First-principles data

triclinic Cs3F6Zn (space group P-1, #2); HSE06 hybrid DFT (remark: doubtful: this method may have relaxed the cell to another structure than the given one; without LO-TO splitting); maximum zone-center phonon frequency (no LO-TO splitting): 480 cm⁻¹
CoPt2Fe2 (space group I4mm); rev-vdW-DF2 (remark: doubtful: it includes the strain energy of another functional's geometry); heat of formation: -0.11 eV/atom
monoclinic Bi2InS3Sc6 (space group C2/m, #12); HSE06 hybrid DFT; atomic volume: 21.3 Å³ per atom
tetragonal Hf2N3Zr2 (space group I4/mmm, #139); DFT (PBEsol); heat of formation: -1.67 eV/atom
MoN2 (space group P63/mmc), +0.8% uniaxial strain along [1-100]; r2SCAN meta-GGA; theoretical lowest direct bandgap: 1.278 eV
cubic CsLiO4S (space group F-43m, #216); vdW-DF2; softest optical mode frequency at q = 0 (negative if unstable): 50.70 cm⁻¹
tetragonal CaInMg (space group P4/nmm, #129); HSE06 hybrid DFT; heat of formation: -0.36 eV/atom
monoclinic Pt2Si2Zn (space group C2/m, #12); r2SCAN meta-GGA; avg. NN distance at the Zn site (18 neighbors): 3.220 Å
AgCd2AlTe4 (space group I-42m), +1.5% biaxial strain in the (001) plane; HSE06 hybrid DFT; atomic volume: 33.4 Å³ per atom
ScRhNi2 (space group P4/mmm), on the lattice of ScRhPt2; r2SCAN meta-GGA (remark: without LO-TO splitting); maximum zone-center phonon frequency (no LO-TO splitting): 203 cm⁻¹
monoclinic Br2FeH4O2 (space group C2/m, #12); AM05+U+SOC (remark: doubtful); average electron effective mass: 1.82 m₀
monoclinic N6PVZn4 (space group Cm, #8); MACE-MPA-0 (machine-learned potential); bulk modulus B: 145 GPa
orthorhombic B4WZr (space group Immm, #71); r2SCAN meta-GGA; electronic density of states near the Fermi level (within about 0.2 eV): 0.257 states/eV per atom; Voigt–Reuss–Hill shear modulus: 213.4 GPa; VRH-averaged elastic modulus E: 513.5 GPa; Poisson's ratio (Voigt–Reuss–Hill average): 0.203; longitudinal sound speed in the polycrystalline material: 7.814 km/s; isotropic aggregate VS: 4.770 km/s
tetragonal CdMg2O4Zn (space group I-42m, #121); r2SCAN meta-GGA (remark: without LO-TO splitting); maximum zone-center phonon frequency (no LO-TO splitting): 532 cm⁻¹
tetragonal AuV (space group P4/nmm, #129), constrained to the TiAu lattice; r2SCAN meta-GGA; mean NN distance: 2.754 Å; avg. NN distance at the V site (14 neighbors): 2.958 Å
triclinic AgAl2CuSe2Te2 (space group P1, #1); r2SCAN meta-GGA; atomic volume: 25.9 Å³ per atom
WMoS3Se (space group P3m1), +2.4% uniaxial strain along [0001]; r²SCAN+D3(BJ); lattice constant a: 3.199 Å; unit-cell parameter c: 12.82 Å; mass per unit volume: 6.650 g cm⁻³; mean NN distance: 2.427 Å; shortest center-to-vertex distance in the Se coordination polyhedron: 2.521 Å; longest Se–X distance (X = first-shell neighbor): 2.521 Å
RuRh3Sn8 (space group P422); DFT (PBEsol); theoretical energy gap: 0.00 eV
rhombohedral BiCu2GaO6 (space group R3, #146); DFT-LDA (remark: doubtful: it includes the strain energy of another functional's geometry); heat of formation: -1.29 eV/atom
Rh3P3ICl5 (space group P31m); DFT-LDA (remark: doubtful); direction-averaged optical dielectric constant: 8.196; direction-averaged n(0): 2.863
rhombohedral Al2CuNi (space group R3m, #160); HSE06 hybrid DFT (remark: doubtful); average Fermi velocity: 7.859 10⁵ m/s
Co3Ag2Sn (space group C2/m); BEEF-vdW; atomic volume: 15.6 Å³ per atom
tetragonal AlCuNi2 (space group I4/mmm, #139); WC; heat of formation: -0.39 eV/atom [experimental value: AlCuNi2 (alloy, Pm-3m): formation enthalpy -155.6 kJ/mol (high-temperature direct reaction calorimetry)]
orthorhombic Ca4MgTe5 (space group Immm, #71), (001) biaxial strain, ε = -1%; HISS; theoretical energy gap: 2.68 eV